## β-VAgO3 (Cm, #8)
r2SCAN results
theoretical Eg (direct): 1.74 eV

## KAg2NbS4 (I-42m)
HSEsol results
theoretical Eg (direct): 1.50 eV
crystal density: 4.02 g/cm^3
energy relative to competing phases: 64 meV atom⁻¹

## AlInLi2Te4 (I-4, #82)
HSEsol results
theoretical Eg (direct): 2.74 eV
crystal density: 4.51 g/cm^3
energy relative to competing phases: -1 meV atom⁻¹

## defect chalcopyrite Al2CdSe4
HSE06 results
theoretical Eg (direct): 3.08 eV
experiment: band gap = 3.08 eV (13 K, optical energy gap)

## BiAsS3 (R3c, #161)
HSE06+D3 results
theoretical Eg (direct): 1.07 eV
theoretical band gap in the presence of spin-orbit coupling: 0.35 eV
crystal density: 5.15 g/cm^3
energy relative to competing phases: 73 meV atom⁻¹

## Al2CaS4 (I-4, #82)
HSEsol results
theoretical Eg (direct): 5.06 eV
crystal density: 2.36 g/cm^3
energy relative to competing phases: 56 meV atom⁻¹
experiment: Al2CaS4 (Fddd): band gap = 4.63 eV (single crystal, 300 K, optical energy gap)

## TaAl2RbTe6 (P1, #1)
HSE06 results
theoretical Eg (direct): 1.67 eV

## half-Heusler RhHfSb (F-43m, #216)
HSE06 results
theoretical Eg (direct): 2.21 eV

## AlK3H6 (Fm-3m, #225)
HSE06 results
theoretical Eg (direct): 4.30 eV
crystal density: 1.63 g/cm^3
energy relative to competing phases: 17 meV atom⁻¹

## LiCl (P6_3mc, #186)
r2SCAN results
theoretical Eg (direct): 6.69 eV
experiment: LiCl (rock salt, Fm-3m): band gap = 9.4 eV (mostly low-temperature values)

## Ag2BaGeS4 (I-42m)
r2SCAN results
theoretical Eg (direct): 1.49 eV

## InBr (Cmcm, #63)
HSE06 results
theoretical Eg (direct): 1.87 eV
experiment: smallest direct gap = 2.33 eV (2 K, polarised reflection)